Simulation summary

[MACE-MPA-0 (machine-learned potential)] AlLiLu4S8 (F-43m): lowest optical phonon at the zone centre (negative if imaginary) = 43.67 cm⁻¹
[SevenNet-l3i5 (machine-learned potential)] Mn3NV (Pm-3m): formation energy = -0.24 eV/atom
[DFT (r2SCAN)] MgZn7O8 (Amm2): hole mass (harmonic mean over directions) = 0.612 m_e
[SevenNet-0 (machine-learned potential)] GaN3Sc2 (P-3m1): volume = 10.8 Å³/atom
[hybrid DFT (HSE06)] AlGaN2 (P3m1), ordered, space group P3m1, 50% unlike pairs (remark: doubtful: it includes the strain energy of another functional's geometry): energy relative to the P3m1 order with 33% unlike pairs = 0.598 meV/atom
[DFT-PBEsol] BaCaO6Zr2 (Amm2) (remark: doubtful): hole mass (harmonic mean over directions) = 1.824 m_e
[DFT-PBEsol] tantalum(V) oxide (Pmmn), uniaxial strain ε = +3% along [001]: hole mass (harmonic mean over directions) = 2.341 m_e, energy relative to the unstrained cell = 11.16 meV/atom, uniaxial stress, positive in tension = 7.700 GPa
[PBE+D3(BJ)] CuInO (C2/c): volume = 18.5 Å³/atom
[GLLB-SC] wurtzite cuprous iodide, uniaxial strain ε = -0.8% along [0001]: calculated smallest direct gap = 2.610 eV; vs measured: unstrained CuI (zincblende, F-43m): band gap 3.12 eV (4 K, exciton absorption series)
[DFT (r2SCAN)] Ag2Mg (Immm), uniaxial strain ε = -1.5% along [001]: density of states within about 0.2 eV of the Fermi level = 0.283 states/eV per atom, mean Fermi velocity = 13.03 10⁵ m/s, energy relative to the unstrained cell = 0.563 meV/atom, uniaxial stress, positive in tension = -0.820 GPa
[RPBE] vanadium difluoride (P42/mnm): largest spin moment on one atom = 2.772 μB
[GLLB-SC] Hf3N8Si3 (R-3m): mean electron effective mass = 0.58 m_e
[DFT (LDA)] B2 AuZn (Pm-3m): density of states within about 0.2 eV of the Fermi level = 0.233 states/eV per atom, mean Fermi velocity = 15.28 10⁵ m/s
[PET-OMat-S (machine-learned potential)] CrNbCN (R3m): bulk modulus = 256 GPa
[PBE+U] vanadium(II) oxide (R-3m), uniaxial strain ε = +0.5% along [0001]: volume = 10.5 Å³/atom; vs measured: unstrained VO (Fm-3m): volume 8.74 Å³/atom (diffraction)
[DFT-PBE] AlN4Sc3 (Cmmm): density = 4.192 g/cm³, mean distance to the nearest neighbour = 2.185 Å, lattice constant a = 6.226 Å, lattice constant b = 8.877 Å, lattice constant c = 3.123 Å, mean distance from the Al site to its 6 nearest neighbours = 2.162 Å
[DFT-PBE] O'3-NaNiO2 (C2/m): shear modulus (Hill average) = 63.74 GPa, Young's modulus (Hill average) = 159.8 GPa, largest spin moment on one atom = 0.710 μB, Poisson's ratio (Hill average) = 0.253, longitudinal speed of sound in a polycrystal = 6.472 km/s, transverse speed of sound in a polycrystal = 3.720 km/s; vs measured: ordered moment 1 μB (monoclinic Jahn-Teller distorted layered structure, powder, for Ni, neutron diffraction)
[hybrid DFT (HSE06)] AgCr2F8Na (Immm): calculated band gap = 3.63 eV
[DFT-PBE] B8FeMn (P2/m), uniaxial strain ε = -1% along [001]: net magnetic moment = 0.05 μB/atom
[LAK] TiO2-II (Pbcn), +0.8% uniaxial strain along [001]: hole mass (harmonic mean over directions) = 1.096 m_e, energy relative to the unstrained cell = 0.399 meV/atom, uniaxial stress, positive in tension = 2.312 GPa; vs measured: unstrained TiO2 (anatase, I41/amd): hole mass 0.8 m_e
[AM05] MnFeIn4O8 (F-43m) (remark: not the ground state): net magnetic moment = 0.65 μB/atom
[DFT (r2SCAN)] ScPb2TaO6 (Amm2): hole mass (harmonic mean over directions) = 0.613 m_e
[DFT (r2SCAN)] Si3Ti3V2 (P63/mcm): density of states within about 0.4 eV of the Fermi level = 0.621 states/eV per atom
[DFT-PBEsol] CdZnSSe (P3m1), +2.4% uniaxial strain along [0001]: hole mass (harmonic mean over directions) = 0.219 m_e, energy relative to the unstrained cell = 3.770 meV/atom, uniaxial stress, positive in tension = 2.252 GPa
[MACE-MPA-0 (machine-learned potential)] InLiSeTe (P3m1): shear modulus (Hill average) = 12.84 GPa, Young's modulus (Hill average) = 33.99 GPa, elastic constant C11 = 62.71 GPa, elastic constant C12 = 36.47 GPa, elastic constant C13 = 12.46 GPa, elastic constant C33 = 49.77 GPa
[rev-vdW-DF2] β-zirconium nitride iodide, biaxially strained by -1.5% in the (0001) plane: hole mass (harmonic mean over directions) = 0.566 m_e, energy relative to the unstrained cell = 6.532 meV/atom, mean in-plane stress, positive in tension = -3.385 GPa
[PET-OMAD-S (machine-learned potential)] GeSi3 (P-4m2), biaxially strained by +2.4% in the (100) plane: energy relative to the unstrained cell = 12.58 meV/atom, mean in-plane stress, positive in tension = 3.993 GPa
[r2SCAN+D3(BJ)] dilithium carbonate (C2/c) (remark: doubtful): hole mass (harmonic mean over directions) = 2.519 m_e
[DFT-PBEsol] N4TiW2Zr (Pmm2): density = 11.39 g/cm³, mean distance to the nearest neighbour = 2.148 Å, lattice constant a = 3.030 Å, lattice constant b = 4.296 Å, lattice constant c = 6.303 Å, mean distance from the W site to its 6 nearest neighbours = 2.171 Å
[MACE-MPA-0 (machine-learned potential)] AlCdGa3MgSe8 (R3m): elastic constant C44 = 17.18 GPa, Poisson's ratio (Hill average) = 0.352, longitudinal speed of sound in a polycrystal = 4.138 km/s, transverse speed of sound in a polycrystal = 1.979 km/s, elastic Debye temperature = 231.2 K
[DFT (LDA)] Ti2W2Cu (Cm) (remark: doubtful: it includes the strain energy of another functional's geometry): formation energy = 0.10 eV/atom
[SCAN] tetragonal Ruddlesden-Popper Hf2O7Sr3, under an applied pressure of 6 GPa: mean electron effective mass = 0.49 m_e